| compound | space group | system | functional | theoretical minimum direct band gap [eV] | experiment |
|---|---|---|---|---|---|
| ordered HfS<sub>0.5</sub>Se<sub>1.5</sub> | Pmn2<sub>1</sub> | atomically thin sheet, 1L | GLLB-SC | 1.504 | bulk HfS0.5Se1.5 (alloy, P-3m1): band gap = 1.35 eV (300 K, optical absorption edge) |
| Pb<sub>2</sub>SnSTe<sub>2</sub>(11-20) | P3m1 | 4.4 Å thick layer | HSE06 | 1.996 | - |